Calculated properties

Formula  Symmetry  measured  Theory  Average volume per atom [Å3/atom]
Ca2NiOsO6  P21/c, #14  -  r2SCAN+U  11.3
Ca2LaNi4Ga2  C2/m, #12  -  DFT-r2SCAN  18.7
LaNiSi2  R-3m, #166  -  DFT-r2SCAN  18.2
La3PSe6  Cmc21, #36  -  r2SCAN+rVV10  30.2
AcBiO4  P21/c, #14  -  DFT-r2SCAN  15.8
SrNbVO6  P3, #143  -  DFT-r2SCAN  13.7
C20H24  R-3, #148  volume = 9.35 Å³/atom (90 K, diffraction)  r2SCAN+rVV10  8.7
Ag7In2Sn2  C2/m, #12  -  DFT-r2SCAN  21.1
SmPtAl  Pnma  -  DFT-r2SCAN  20.3
Ca5PdIn4  P4/mmm, #123  -  DFT-r2SCAN  26.8
HfPd4Au3  I4/mmm, #139  -  DFT-r2SCAN  16.4
SmAsO4  I41/a  -  DFT-r2SCAN  12.3
InPo  P63/mmc, #194  -  r2SCAN+rVV10  38.1
Cd4PoSe3  Pmm2  -  r2SCAN+rVV10  30.5
K3Po2S  P-62m  -  r2SCAN+rVV10  39.5
HfZrMn4  P63mc, #186  -  DFT-r2SCAN  16.2
SrLa2H8  Immm, #71  -  DFT-r2SCAN  12.2
MgPdIr2O6  Cmmm  -  DFT-r2SCAN  11.2
cuprous bromide-IV  P4/nmm, #129  CuBr (F-43m): volume = 23.03 Å³/atom (diffraction)  r2SCAN+rVV10  21.3
GdEr4Al15  R-3m, #166  -  DFT-r2SCAN  18.9
BiAm3Ru4O14  R-3m  -  DFT-r2SCAN  12.5
C4H14N2O6P2Zn2  P21/c  volume = 9.36 Å³/atom (293 K, diffraction)  r2SCAN+rVV10  8.8
hexagonal YPO4  P6222  YPO4 (I41/amd): volume = 11.94 Å³/atom (diffraction)  DFT-r2SCAN  14.2
NiZnSb2  P-3m1, #164  -  DFT-r2SCAN  19.7
ferric phosphite  P63/m, #176  volume = 12.10 Å³/atom (diffraction)  r2SCAN+U  12.2
LaZrTi  P4/nmm, #129  -  DFT-r2SCAN  25.1
Ba6AuSn2  P21/c, #14  -  DFT-r2SCAN  47.5
ScPtP  P-62m  -  DFT-r2SCAN  15.9
Rh2PtIn  I-4m2  -  DFT-r2SCAN  15.5
Ba8PtAg2  C2/m, #12  -  DFT-r2SCAN  50.6
TaW3  P4/mmm, #123  -  DFT-r2SCAN  16.3
Fe4Al3Ge  P4/mmm, #123  -  DFT-r2SCAN  12.3